Simulation summary

According to the Wannier-Mott model (on r2SCAN's masses and permittivity), orthorhombic ClGaTe (Pnnm) has an excitonic binding energy E_B from the Mott–Wannier model of 0.092 eV and a Wannier-Mott exciton radius of 13.9 Å.
According to r²SCAN, Se3S (P3121) has a net magnetization of 0.00 μB per atom.
According to phonons at Γ and the response to a field (r2SCAN+rVV10), monoclinic PbS₂Sn (P2₁/c) (temperature: 600, bands: hse06, carriers: electrons, doping: 19) has a static relative permittivity supplied to AMSET of 33.6 and a ħω_po of 28 meV.
According to r²SCAN, orthorhombic RhTl₃ (Pnma) has an incompressibility of 48 GPa.
At the r²SCAN level, monoclinic B₆N₄O₄Sr (C2/c) (temperature: 300) shows a lattice thermal conductivity along the most conductive direction at 300 K (BTE, r2SCAN) of 18.05 W/m·K, a lattice contribution to the thermal conductivity at 300 K (directional average, single isotope per element, r2SCAN + BTE) of 11.16 W/m·K, a Γ_4ph/Γ_total of heat-carrying phonons at 300 K (r2SCAN, BTE) of 17.3 %, a phonon mean-free-path at a normalised accumulated thermal conductivity of 0.5 at 300 K (Peierls–Boltzmann equation, r²SCAN) of 11.5 nm, a lattice thermal conductivity along the a axis at 300 K from the Boltzmann transport equation with r2SCAN of 6.18 W/m·K and a b-axis κ_l at T = 300 K obtained by solving the BTE with the r²SCAN functional of 18.05 W/m·K.
According to r2SCAN+rVV10, IrPt2 (P4/nmm) has a computed bandgap of 0.00 eV.
In the lab, HfTe5 (Cmcm) shows a volume of 32.95 Å³/atom (diffraction). According to vdW-DF3-opt2, orthorhombic HfTe₅ (Cmcm) has a mean atomic volume of 38.9 Å³/atom.
According to r2SCAN+rVV10, the (11-20) surface plane of rhombohedral BeLiP (R3m) has a surface energy per unit area of 0.84 J m⁻².
According to r²SCAN, trigonal AsInLiPZn (P3m1) has a net magnetization of 0.00 μB per atom.
Experimentally, BN (cubic (c-BN), F-43m) has a density of 3.49 g/cm³. Experimentally, BN (phase not stated) has a cohesive energy of 6.68 eV per atom (heats of formation). At the r²SCAN level, BN (P42/mmc) shows a density of 1.91 g/cm3, a cohesive energy (E_coh) of 5.46 eV per atom and a total density of states (TDOS) at E_F of 0.269 per eV per atom.
In the lab, CuGaO2 (R-3m) shows a density of 6.034 g/cm³ (X-ray). According to r²SCAN, delafossite CuGaO₂ has a density of 6.30 g/cm3, an energy above the lowest-energy combination of other phases of -12 meV atom⁻¹ and a cohesive energy (E_coh) of 4.61 eV per atom.
According to r²SCAN, Sc2MgTiB4N2 (R-3m) (spin-orbit: if heavy) has an electrical resistivity of a square nanowire 8 nm wide at 300 K (r2SCAN, with any SOC correction) of 24.6 micro-ohm cm.
According to r²SCAN, rhombohedral Li₂Rh (R32) has a mean atomic volume of 13.1 Å³/atom.
According to r²SCAN, monoclinic HfO₄Zr (P2₁) has a lattice thermal conductivity along the a axis at 300 K from the Boltzmann transport equation with r2SCAN of 8.54 W/m·K, a b-axis κ_l at T = 300 K obtained by solving the BTE with the r²SCAN functional of 10.10 W/m·K, a phonon thermal conductivity along the c axis at 300 K from r2SCAN Boltzmann transport calculations of 7.81 W/m·K, a phonon mean-free-path at a normalised accumulated thermal conductivity of 0.5 at 300 K (Peierls–Boltzmann equation, r²SCAN) of 47.1 nm, a lattice contribution to the thermal conductivity at 300 K (directional average, single isotope per element, r2SCAN + BTE) of 8.86 W/m·K and a Γ_4ph/Γ_total of heat-carrying phonons at 300 K (r2SCAN, BTE) of 3.0 %.
At the r2SCAN, of the electrons alone, at long wavelengths level, CaMg3O4 (Pm-3m) shows a birefringence Δn of 0.000 and a refractive index of 1.804.
Experiment gives GaSe (P-6m2) a thermal conductivity of 16.2 W/(m K) (single crystal, in the basal plane, 300 K, read from curves of Guseinov & Rasulov 1966). At the Boltzmann equation in r2SCAN+rVV10 level, GaSe (P-6m2) shows a relative coherence contribution to the lattice thermal conductivity at 300 K (BTE, r2SCAN) of 0.24 %, a κ_L anisotropy (max/min) at 300 K from the r²SCAN phonon BTE of 15.22, a lowest directional κ_L at 300 K (r2SCAN+vdW) of 1.69 W/m·K, a mean phonon Γ/ω (r2SCAN+vdW, 300 K) of 0.7 % and a lattice thermal conductivity (κ_xx + κ_yy + κ_zz)/3 at 300 K (r2SCAN, BTE) of 17.69 W/m·K.
According to r²SCAN, rhombohedral Fe₃Mn₁₅Si₇V₃ (R3) has a G of 133 GPa and an E-modulus of 325 GPa.
According to r²SCAN, tetragonal Cd₂HgMgS₄ (I-42m) has an incompressibility of 60 GPa.
According to HSE, orthorhombic La₂MgO₄ (Pbam) has a computed bandgap of 3.69 eV.
According to r2SCAN+rVV10, tetragonal AuH₃K (P4/mbm) has a mean atomic volume of 13.9 Å³/atom.
At the r²SCAN level, LaBO3 (Cc) shows a net magnetization of 0.00 μB per atom.
At the r²SCAN level, the (110) surface plane of monoclinic CuPd₃Zn₅ (C2/m) (another termination) shows a surface energy per unit area of 1.24 J m⁻².
At the r2SCAN's bands fitted to HSE06's (with spin-orbit coupling) level, monoclinic SSe₂ (P2/c) (temperature: 600, bands: hse06, carriers: holes, doping: 19) shows a band-gap energy of the bands employed, from HSE06 with spin-orbit coupling (SOC) of 1.66 eV.
At the r²SCAN level, orthorhombic Sn₄Sr (Cmcm) shows a formation energy from the elements of -0.29 eV per atom.
At the r2SCAN+rVV10 level, AgSn2Sb3 (Cc) shows a density of 5.86 g/cm3, an energy above the lowest-energy combination of other phases of 73 meV atom⁻¹, a cohesive energy (E_coh) of 3.02 eV per atom and a total density of states (TDOS) at E_F of 0.05 per eV per atom.
At the HSE level, cubic Mg₆O₈Pd (Fm-3m) (temperature: 300) shows a maximum directional lattice thermal conductivity κ_lat at T = 300 K (BTE with HSE06 force constants) of 15.53 W/m·K, a mean phonon thermal conductivity κ_ph at 300 K for isotopically pure material (Boltzmann transport, HSE06) of 16.02 W/m·K, a τ_4ph⁻¹/τ_tot⁻¹ for heat-carrying phonons at T = 300 K (HSE06, Boltzmann equation) of 4.4 %, a MFP below which phonons contribute 50% of κ_lat at 300 K (HSE06, BTE) of 49.9 nm, an a-axis lattice thermal conductivity at 300 K (BTE, HSE06) of 15.53 W/m·K and a lattice thermal conductivity along the b axis at 300 K from the Boltzmann transport equation with HSE06 of 15.53 W/m·K.
Measurements on BiNbO4 (phase not stated) find a band gap of 2.6 eV. According to G0W0 with spin-orbit coupling, monoclinic BiNbO₄ (C2/c) has a computed bandgap of 3.67 eV.
According to r²SCAN, Ba2MgNbO6 (Fm-3m) has a maximum local magnetic moment of 0.17 μ_B, a magnetization of 0.08 T, a Fermi-level spin polarization magnitude of 99 % and an energy of the lowest non-ferromagnetic order relative to the ferromagnetic state of 8 meV per magnetic atom.
According to HSE06 with spin-orbit coupling, YBO3 (R32) has a computed bandgap of 6.56 eV.
According to GW (G0W0@r2SCAN), Mg2AlVO6 (R3) has a computed bandgap of 4.09 eV.
At the r²SCAN level, hexagonal Fe₃GaTe₂ (P6₃/mmc) shows a mean atomic volume of 20.6 Å³/atom.
At the r2SCAN+rVV10 level, the (001) surface plane of tetragonal HgMg₂Se₄Zn (I-42m) shows a surface energy per unit area of 0.67 J m⁻².